Calculated properties

crystal & space group & system & method & average volume per atom [Å^3/atom] & observed \\
\hline
Ag$_{2}$CuGeSe$_{4}$ & I-42m, #121 & - & r2SCAN+rVV10 & 23.5 & - \\
ThMn$_{2}$Ge$_{2}$ & I4/mmm, #139 & - & r2SCAN & 18.9 & - \\
LiMg$_{6}$ScO$_{8}$ & Fm-3m, #225 & - & r2SCAN & 9.5 & - \\
CoCrO$_{4}$ (cobalt chromate) & Cmcm, #63 & - & r2SCAN+U & 11.9 & volume = 11.92 Å³/atom (diffraction) \\
BeNi$_{32}$N$_{16}$ & I4/mmm, #139 & no spin & r2SCAN & 9.3 & - \\
SrSbF$_{5}$ & Pbcm, #57 & - & r2SCAN & 15.5 & volume = 15.55 Å³/atom (diffraction) \\
Ba$_{3}$Bi$_{2}$Se$_{6}$ & C2/m, #12 & - & r2SCAN+rVV10 & 32.8 & - \\
LaAgTiO$_{4}$ & P4/nmm, #129 & - & r2SCAN & 13.3 & volume = 13.31 Å³/atom (diffraction) \\
In$_{31}$RuO$_{32}$ & I4mm, #107 & - & r2SCAN & 18.1 & - \\
Cu15Cd8TiSn8Te16S16 & P1 & - & r2SCAN+rVV10 & 25.2 & - \\
Cs$_{2}$SnBi$_{2}$ & Ibam, #72 & - & r2SCAN+rVV10 & 48.9 & - \\
Cs2LiRuI6 & P-3m1 & - & r2SCAN+rVV10 & 37.7 & - \\
GaCrSe$_{3}$ & Pnma, #62 & - & r2SCAN & 24.1 & volume = 23.41 Å³/atom (diffraction) \\
Ba$_{8}$La$_{15}$GaO$_{32}$ & R-3m, #166 & no spin & HSE06 & 19.9 & - \\
Ag$_{3}$NSeO$_{3}$ & R3c, #161 & - & r2SCAN+rVV10 & 14.5 & - \\
In31AsTe32S16 & Cm & - & HSEsol & 32.3 & - \\